DFT results

We ran MACE-MPA-0 (machine-learned potential) on rhombohedral Sc2CaSnO6 (scandium calcium tin oxide) (R3, rhombohedral) and found that its formation energy is -3.01 eV per atom.
We ran PET-OMat-S (machine-learned potential) on hexagonal Mo1 N2 O2 Y2 (P-6m2, hexagonal) and found that its volume is 14.0 Å³ per atom.
When rhombohedral Bi1 Sb3 Se3 Te3 (R3m, rhombohedral) is calculated with DFT (LDA), the volume is 28.9 Å³ per atom.
When cubic Hf1 S1 Te1 (F-43m, cubic) is calculated with DFT-PBE (remark: doubtful), the volume is 28.3 Å³ per atom.
We ran GLLB-SC on Mg3ZnCd2S3Se3 (Cm) (-3% uniaxial strain along [010]) and found that its electron effective mass is 0.21 electron masses.
We ran DFT-PBE on beta-cobalt and found that its magnetic moment is 1.66 μB per atom. Experiment gives Co (Fm-3m) a saturation moment per atom of 1.7 μB (fcc, approximate value).
When cubic LaFeO3 (Pm-3m) is calculated with DFT-PBE, the volume is 11.6 Å³ per atom. In experiments on LaFeO3 (Pnma), the volume is 12.10 Å³/atom (50 K, diffraction).
When tetragonal intermetallic BaPd2Bi2 (P4/mmm, tetragonal) is calculated with DFT-PBEsol, the density of states within about 0.2 eV of the Fermi level is 0.492 states/eV per atom, the shear modulus (Hill average) is 23.74 GPa, the Young's modulus (Hill average) is 62.85 GPa, the elastic constant C11 is 104.5 GPa, the elastic constant C12 is 27.62 GPa and the elastic constant C13 is 43.30 GPa.
We ran DFT-PBEsol on W5MoN6 (Imm2) (+4.5% biaxial strain in the (001) plane, other dimensions held) and found that its calculated band gap is 0.00 eV.
We ran LAK on trigonal HfNbAlC (hafnium niobium aluminum carbide) (P-3m1, trigonal) and found that its density of states within about 0.2 eV of the Fermi level is 0.312 states/eV per atom.
When orthorhombic tantalum pentoxide (Cmmm, orthorhombic) (-0.8% biaxial strain in the (001) plane) is calculated with DFT (LDA), the longest distance from O to its first shell of neighbours is 2.161 Å and the strain normal to the (001) plane is 0.094 %.
When orthorhombic intermetallic W3Ta3PtAg (Pmmm, orthorhombic) (-2.25% biaxial strain in the (001) plane, other dimensions held) is calculated with vdW-DF, the density of states within about 0.2 eV of the Fermi level is 0.809 states/eV per atom.
We ran MACE-MPA-0 (machine-learned potential) on trigonal Co5 Ge3 Pt3 Si1 (P3m1, trigonal) (remark: without LO-TO splitting) and found that its highest zone-center phonon is 315 cm⁻¹.
When orthorhombic zinc tin nitride (Pna21, orthorhombic) is calculated with PET-OMat-S (machine-learned potential), the volume is 13.9 Å³ per atom.
We ran DFT-PBEsol on rhombohedral In2GaAlO6 (indium gallium aluminum oxide) (R3, rhombohedral) and found that its shear modulus (Hill average) is 82.33 GPa, its Young's modulus (Hill average) is 216.5 GPa, its elastic constant C11 is 339.5 GPa, its elastic constant C12 is 167.7 GPa and its elastic constant C13 is 120.8 GPa.
We ran DFT-PBE on marcasite-type iron diphosphide (Pnnm, orthorhombic) and found that its volume is 12.8 Å³ per atom.